Q: What does HSE06 hybrid DFT give for MgHfN2 (I41/amd)?
A: The calculated direct gap E_g^dir is 1.76 eV.

Q: What does HSE06 hybrid DFT give for ZnSiSbAs (Cc)?
A: The calculated direct gap E_g^dir is 1.49 eV and the calculated E_g (with SOC) is 1.34 eV.

Task: estimate the HSE06 hybrid DFT result for Ga4Ge3O12 (C2/m).
Answer: calculated direct gap E_g^dir 3.94 eV

Q: What does HSE06 hybrid DFT give for TbTaO4 (P2/c) (remark: 4f levels left out)?
A: The calculated direct gap E_g^dir is 6.11 eV.
In the lab, TbTaO4 (C2/c) shows a band gap of 4.0 eV (optical transmittance).

Q: What does HSE06 hybrid DFT give for YGaS2 (R3m)?
A: The calculated direct gap E_g^dir is 2.83 eV.

Task: estimate the HSE06 hybrid DFT result for UO3 (P-1).
Answer: calculated direct gap E_g^dir 3.79 eV
As measured, UO3 (P21) has a band gap of 2.17 eV (experimental value quoted from Idriss).

Task: estimate the r2SCAN meta-GGA result for ScGaO3 (R3c).
Answer: calculated direct gap E_g^dir 4.73 eV

Task: estimate the HSE06 hybrid DFT result for SrMg2As2 (P-3m1).
Answer: calculated direct gap E_g^dir 2.33 eV, D_calc 3.79 g/cc and formation energy ΔE_cp relative to the most competing phases -123 meV per atom

Task: estimate the r2SCAN meta-GGA result for Na2PbSnO3 (R3).
Answer: calculated direct gap E_g^dir 2.34 eV

Task: estimate the HSE06 hybrid DFT result for Tl4CaF6 (R-3).
Answer: calculated direct gap E_g^dir 4.73 eV

Task: estimate the r2SCAN meta-GGA result for Na3YBi2 (P-3m1).
Answer: calculated direct gap E_g^dir 0.60 eV

Q: What does r2SCAN meta-GGA give for VO(AsO4) (Pnma)?
A: The calculated direct gap E_g^dir is 2.27 eV.